Calculated properties

## gadolinium trihydroxide [P2$_{1}$], compare: structure
LDA results
LDA equilibrium volume: 8.01 Å³/atom
LDA-calculated formation enthalpy ΔH$_{f}$ at 0 K: -2.195 eV atom⁻¹
highest LDA on-site magnetic moment: 6.81 μB
measured: Gd(OH)3 (P63/m): volume = 9.00 Å³/atom (diffraction)

## Be$_{3}$KLi$_{2}$P$_{3}$ [P6$_{3}$/mmc], compare: mixture
LDA results
LDA equilibrium volume: 14.99 Å³/atom
LDA-calculated formation enthalpy ΔH$_{f}$ at 0 K: -0.541 eV atom⁻¹

## phosphorus(V) chloride [P-43m], compare: elements
LDA results
LDA equilibrium volume: 27.64 Å³/atom
LDA-calculated formation enthalpy ΔH$_{f}$ at 0 K: -0.808 eV atom⁻¹
measured: PCl5 (P4/n): formation enthalpy = -443.5 kJ/mol (298 K)

## GdPtSn [F-43m], compare: structure
LDA results
LDA equilibrium volume: 23.38 Å³/atom
LDA-calculated formation enthalpy ΔH$_{f}$ at 0 K: -1.005 eV atom⁻¹
highest LDA on-site magnetic moment: 7.00 μB

## spinel monocalcium ferrite, compare: mixture
LDA results
LDA equilibrium volume: 9.61 Å³/atom
LDA-calculated formation enthalpy ΔH$_{f}$ at 0 K: -1.952 eV atom⁻¹
highest LDA on-site magnetic moment: 0.99 μB
measured: CaFe2O4 (Pnma): formation enthalpy = -363.37 kcal/mol (298 K)

## HfMoO$_{7}$Te [P3m1], compare: mixture
LDA results
LDA equilibrium volume: 13.78 Å³/atom
LDA-calculated formation enthalpy ΔH$_{f}$ at 0 K: -2.330 eV atom⁻¹

## Li$_{4}$Pd [I4/m], compare: elements
LDA results
LDA equilibrium volume: 14.16 Å³/atom
LDA-calculated formation enthalpy ΔH$_{f}$ at 0 K: -0.236 eV atom⁻¹

## Ba$_{3}$F$_{9}$Li$_{2}$Na [P6$_{3}$/mmc], compare: mixture
LDA results
LDA equilibrium volume: 12.38 Å³/atom
LDA-calculated formation enthalpy ΔH$_{f}$ at 0 K: -3.689 eV atom⁻¹